DFT results

crystal, symmetry, case, theory, remark, ε(0), experiment
wolframite-type MgWO4, P2/c, -, r²SCAN, -, 13.3, "static permittivity = 18 (298 K, eps11 component, 5-500 kHz)"
Fr2NaGaCl6, Fm-3m, -, r2SCAN+D3(BJ)-ATM, -, 7.1, -
BaO, F-43m, -, DFT-LDA, -, 9.2, BaO (Fm-3m): static permittivity = 34 (dielectric measurement up to radio frequencies)
Ba2SrO3, Cmcm, external pressure of 6 GPa, r²SCAN, -, 15.8, -
K5AuIBr3, Cm, -, GGA-PBEsol, -, 5.7, -
La2S2HF, P-6m2, -, GGA-PBEsol, -, 17.2, -
SnPbHgO2Cl2, Cm, -, GGA-PBEsol, -, 28.2, -
Rb2CaCd2O4, C2/m, -, GGA-PBEsol, -, 10.3, -
ordered Mg0.5Cd0.5Te, Pmc21, -, r2SCAN+D4, -, 8.6, -
CdGa4P4S, R3m, -, r²SCAN, -, 11.1, -
TeAsCl, P3m1, -, DFT-LDA, doubtful, 35.7, -
ordered Cs0.4Na0.6H, C2/m, -, r²SCAN, -, 12.3, -